Task: estimate the DFT-r2SCAN result for NbW (Cmmm).
Answer: shear modulus G 77 GPa and tensile modulus 208 GPa

Q: What does r2SCAN+rVV10 give for LiHoSe$_2$ (R$\bar{3}$m) (remark: 4f levels left out)?
A: The calculated E$_{gap}$ is 1.89 eV.

Task: estimate the r2SCAN+rVV10 result for the CdIn$_4$As$_4$Se (11$\bar{2}$0) surface (R3m).
Answer: surface energy σ 0.65 J m⁻²

Q: What does DFT-r2SCAN give for the Cu3Au-type TiIr$_3$ (111) surface?
A: The work function is 5.00 eV.

Q: What does r2SCAN+rVV10 give for Pb6O(BO3)3Br (Pbcm)?
A: The average volume per atom is 16.7 Å3/atom.

Task: estimate the a hybrid's calculation of manganese's light (HSE06 ΔSCF on r2SCAN+U's structure, scaled to measurement) result for MgCd$_4$S$_5$ (I$\bar{4}$).
Answer: E$_{em}$(Mn²⁺) 2.183 eV

Q: What does the study of a defect (r2SCAN+rVV10, against HSE06's band edges, with one trapped carrier's self-interaction removed) give for Cu$_{\mathrm{Hg}}$ in MgHg$_2$S$_3$ (Imm2)?
A: The defect formation energy E$_f$ (E$_F$ at midgap, most favorable chemical potentials) is 0.40 eV and the formation energy of the defect on its preferred site (Fermi level at midgap, most favourable chemical potentials) is 0.40 eV.

Task: estimate the DFT-r2SCAN result for the Mg$_6$GaGe$_2$ (30$\bar{3}$2) surface (P$\bar{6}$2m).
Answer: surface energy σ 0.81 J m⁻²

Q: What does DFT-r2SCAN give for ZrTaN (P4/nmm)?
A: The mean linear thermal expansion coefficient at room temperature within the full quasi-harmonic approximation (r2SCAN) is 5.5 ppm/°C and the proportion of the positive part of the thermal expansion coefficient α at room temperature cancelled by phonons with Grüneisen parameter γ < 0, from the r2SCAN functional is 0.00 %.

Q: What does DFT-r2SCAN give for the K$_2$B$_2$Se$_7$ (10$\bar{1}$) surface (C2/c)?
A: The surface energy σ is 0.15 J m⁻².

Q: What does optB86b-vdW give for In$_3$Se$_4$ (R$\bar{3}$m)?
A: The average volume per atom is 25.4 Å3/atom.

Q: What does DFT-PBEsol give for LaFe2Si2 (I4/mmm)?
A: The ΔE$_f$ is -0.66 eV per atom.

Q: What does DD-RSH-CAM with spin-orbit coupling give for Ag$_2$ZnIn$_2$S$_5$ (Cm)?
A: The calculated DD-RSH-CAM direct–fundamental gap difference E$_g$,dir − E$_g$ is 0.00 eV.

Q: What does DFT-r2SCAN give for the Sc$_2$GeO$_5$ (11$\bar{1}$) surface (C2/c)?
A: The surface energy σ is 1.12 J m⁻².

Q: What does vdW-DF3-opt2 give for DySiO (R$\bar{3}$m) (remark: 4f moments left out)?
A: The magnetization M is 0.00 μ_B/atom.

Q: What does DD-r2SCANH with spin-orbit coupling give for Al$_6$Ge$_5$ (R$\bar{3}$c)?
A: The offset of the lowest direct gap above the band gap computed with DD-r²SCANH is 0.31 eV.

Task: estimate the r2SCAN+rVV10 result for LiBa3Pb3 (C2/m).
Answer: ΔE$_f$ -0.70 eV per atom

Task: estimate the DFT-r2SCAN result for MnCuAl$_2$ (I4/mmm).
Answer: ΔE$_f$ -0.22 eV per atom

Task: estimate the DFT-r2SCAN result for Cs$_2$PdC$_2$ (P$\bar{3}$m1).
Answer: ρ 4.46 g/cm^3, formation energy with respect to competing phases 1 meV per atom and cohesive energy (E$_{coh}$) 4.19 eV per atom

Q: What does DFT-r2SCAN give for Pd$_3$InC (Pm$\bar{3}$m)?
A: The average volume per atom is 14.5 Å3/atom.

Q: What does DFT-r2SCAN give for Zr$_2$SiAs$_3$ (P$\bar{4}$m2)?
A: The compression modulus is 120 GPa.

Q: What does DFT-r2SCAN give for Hg$_{24}$Zn$_7$PdSe$_{32}$ (C2)?
A: The highest magnetic moment on any atom is 0.73 Bohr magnetons, the spontaneous magnetization is 0.00 T, the magnitude of the spin polarisation of the Fermi-level density of states is 0.00 % and the energy gain of the FM state over the most stable alternative spin configuration is -8 meV per magnetic atom.

Q: What does DFT-HSE06 give for rhombohedral Li6 O6 Rb1 Ta1 (R-3m)?
A: The calculated minimum vertical gap between the valence and conduction bands is 6.39 eV.

Task: estimate the r2SCAN, harmonic result for Rb$_3$AuSn$_4$ (Pmmn).
Answer: min. optical phonon freq. at Γ (DFT-r2SCAN, neg. if imag.) 20 cm^-1, r2SCAN wavenumber of the highest optical mode at Γ excluding the non-analytical term 183 cm^-1, lowest cell-doubling phonon frequency (r2SCAN, negative if imaginary) 14 cm^-1, softest unstable phonon frequency calculated with the r2SCAN functional (negative, or 0 if there is none) 0 cm^-1, maximum phonon energy ħω_max (r²SCAN) 183 cm^-1 and ⟨ω$_{ph}$⟩ (r2SCAN) 80 cm^-1

Q: What does DFT-r2SCAN give for TiW7 (Im-3m)?
A: The shear modulus G is 132 GPa and the tensile modulus is 345 GPa.

Q: What does a hybrid's calculation of manganese's light (HSE06 ΔSCF on r2SCAN+U's structure, scaled to measurement) give for scheelite SrWO4 (I41/a)?
A: The E$_{em}$(Mn²⁺) is 2.29 eV.

Q: What does DFT-HSE06 give for BaSrO$_2$ (P4/mmm)?
A: The calculated minimum vertical gap between the valence and conduction bands is 3.61 eV.

Q: What does DFT-r2SCAN give for La$_{12}$P$_4$HS$_8$ (Pmm2) (treated as non-magnetic)?
A: The average volume per atom is 25.4 Å3/atom.

Task: estimate the DFT-r2SCAN result for the UAl$_2$Ge (112) surface (P4/mmm).
Answer: surface energy σ 1.13 J m⁻²

Q: What does DFT-r2SCAN give for the CeAuGe (10$\bar{1}$3) surface (P6$_3$mc)?
A: The surface energy σ is 1.14 J m⁻².

Task: estimate the DFT-HSE06 result for Sr$_7$MgTa$_{32}$O$_{88}$ (P312).
Answer: calculated E$_{gap}$ 5.05 eV

Task: estimate the r2SCANh result for HgBeSe$_2$ (I$\bar{4}$2d).
Answer: magnetization M 0.00 μ_B/atom